Simulation summary

With DFT-PBEsol, we obtain for a (11-20) slab of InBiTe2 (space group R3m) (film 13.1 angstroms in thickness) an E_surf of 0.33 J m⁻². With DFT-r2SCAN, we obtain for Pt4Ag (space group R-3m) a DOS within ~0.4 eV of E_F of 1.154 states/eV per atom. Calculations on a (010) slab of Rb2NiS2 (space group Immm) (film 10.7 angstroms in thickness) with HISS yield a theoretical direct band gap of 1.733 eV. Calculations on a Hf atom occupying a Ca lattice site (Hf(Ca)) (site 1 of 3) in Ca5Y3S8 (space group R-3m) (1 in every 10 substituted) with PET-OMAD-S (machine-learned potential) yield a substitution energy E_sub of 2.03 eV. Calculations on the neutral Ga self-interstitial (Ga(i)) in In3GaN4 (space group Cm) (32-atom supercell, elemental reference states) with DFT-r2SCAN yield an energy of formation of 4.63 eV. With DFT-PBEsol, we obtain for a substitutional W impurity (W(Ni)) in fcc nickel (1 in every 27 substituted) a unit cell dimension a of 3.482 Å, an average distance from the impurity site to the 12 nearest atoms of 2.471 Å and a volume change per atom of 1.559 %. Calculations on CuHg2BSeS3 (space group P1) with PET-MAD-S 1.6+D3(BJ) (machine-learned potential) yield a volume per atom of 19.6 Å³/atom. With DFT-PBEsol, we obtain for NbCr7 (space group C2/m) a DOS within ~0.4 eV of E_F of 0.688 states/eV per atom. Calculations on a (110) slab of Ba2AuP (space group Fm-3m) (film 11.0 angstroms in thickness) with DFT-PBEsol yield a conduction band minimum below the vacuum level of 2.36 eV. With HISS, we obtain for a (10-10) slab of IrRh2NiAl4 (space group R-3m) (film 3.6 angstroms in thickness) (remark: doubtful: it includes the strain energy of another functional's geometry) an E_surf of 2.37 J m⁻². Calculations on NaInSb (space group P1) with DFT-r2SCAN yield a unit cell dimension a of 4.497 Å, a b-axis length of 5.875 Å and a lattice parameter c of 7.751 Å. Calculations on a S atom occupying an O lattice site (S(O)) in NiPtO3 (space group R-3) (1 in every 24 substituted) with DFT-PBEsol (remark: not the ground state) yield a total spin magnetic moment of the cell of 15.98 μ_B and a maximum local spin moment of 1.482 μ_B. Calculations on AuCuAg2 (space group P4/mmm) with DFT-r2SCAN yield a ρ of 12.40 g cm⁻³, an average distance from each atom to its closest neighbor of 2.795 Å, an avg. distance from Cu to its 12 NNs of 2.826 Å and an avg. distance from Ag to its 12 NNs of 2.826 Å. With vdW-DF2, we obtain for the (11-20) surface of LaPtSbO6 (space group P312) (5.3 Å film) a conduction band minimum below the vacuum level of 5.55 eV. Calculations on a (010) slab of potassium manganese chloride (space group P21/m) (film 7.8 angstroms in thickness) with DFT-r2SCAN (remark: not the ground state) yield a conduction band minimum below the vacuum level of 2.67 eV. With PET-OMat-S (machine-learned potential), we obtain for a neutral Cu antisite on the Ca site (Cu(Ca)) in Ca2Pt3Cu (space group R-3m) (24-atom supercell, elemental reference states) an energy of formation of 2.13 eV. Calculations on Cs2TaBr2I4 (space group C2/m) with DFT-PBEsol (remark: without LO-TO splitting) yield a top zone-centre optical mode of 206 cm^-1. Calculations on the (010) surface of Cd2SeTe (space group Cm) (8.9 Å film) with DFT-HSE06 yield a theoretical direct band gap of 2.246 eV. With r²SCAN+D3(BJ), we obtain for NbTa4Mo4 (space group Imm2) a formation enthalpy of -0.16 eV per atom. With DFT-PBEsol, we obtain for a N atom occupying a C lattice site (N(C)) in Ge3SiC (space group C2/m) (1 in every 6 substituted) a DOS within ~0.4 eV of E_F of 0.148 states/eV per atom. Calculations on Zn substituting for Ga in ZrNbGa (space group I4/mmm) (1 in 10) with DFT-r2SCAN yield a DOS within ~0.4 eV of E_F of 0.767 states/eV per atom. Calculations on alpha-Sr2CrO4 (space group I4/mmm) with DFT-PBEsol yield a magnetic moment per atom of 0.28 μ_B/atom. With B3LYP, we obtain for YLu3S4Te2 (space group C2) (remark: doubtful: it includes the strain energy of another functional's geometry) an energy of mixing ΔE_mix (reference states: Lu2S2Te and Y2S2Te, both in space group Immm) of 0.568 meV per atom. Calculations on LaCo2 (space group P6/mmm) with HISS yield a DOS within ~0.4 eV of E_F of 0.444 states/eV per atom, a DOS spin polarization near E_F of -23.17 % and a maximum local spin moment of 1.890 μ_B. Calculations on a Fe atom occupying a vanadium lattice site (Fe(V)) in MgV2O4 (space group I41/amd) (1 in every 8 substituted) with DFT-PBEsol yield a DOS within ~0.4 eV of E_F of 0.633 states/eV per atom, a DOS spin polarization near E_F of -6.73 %, a total spin magnetic moment of the cell of 2.485 μ_B and a maximum local spin moment of 3.468 μ_B. Calculations on a (010) slab of Y2Ni3B6 (space group Cmmm) (film 8.6 angstroms in thickness) with DFT-PBEsol yield a DOS within ~0.2 eV of E_F of 0.548 states/eV per atom. Calculations on CaRuP (space group P4/nmm) with PET-OMAD-S (machine-learned potential) yield a C44 of 48.93 GPa, a Poisson's ratio (Hill) of 0.211, a polycrystalline longitudinal sound velocity of 5.588 km s⁻¹, a polycrystalline transverse sound velocity of 3.382 km s⁻¹ and a Debye characteristic temperature from elastic data of 424.0 K. With rev-vdW-DF2, we obtain for a (100) slab of Zr2MoGe2 (space group P4/mbm) (film 13.6 angstroms in thickness) a DOS within ~0.2 eV of E_F of 0.714 states/eV per atom. Calculations on Sr2Zn2As3 (space group C2/m) with DFT-r2SCAN yield a unit cell dimension a of 16.28 Å, a b-axis length of 4.283 Å and a lattice parameter c of 11.96 Å. In the lab, it shows a = 16.212, b = 4.275, c = 11.955 Å (on the paper's own axes). With DFT-PBEsol, we obtain for elpasolite-type K2LiFeF6 (space group Fm-3m) a theoretical max. energy gap near E_F of 1.387 eV and a theoretical E_LUMO − E_HOMO of 1.387 eV. Calculations on the (11-20) surface of Pt2PdNi3 (space group P3m1) (5.3 Å film) with DFT-HSE06 yield a DOS within ~0.2 eV of E_F of 0.263 states/eV per atom, a DOS spin polarization near E_F of -19.43 % and a maximum local spin moment of 1.455 μ_B. Calculations on a neutral Sn vacancy (site 1 of 6) in Sn3Si2 (space group Cm) (30-atom cell) with DFT-r2SCAN yield a DOS within ~0.4 eV of E_F of 0.223 states/eV per atom.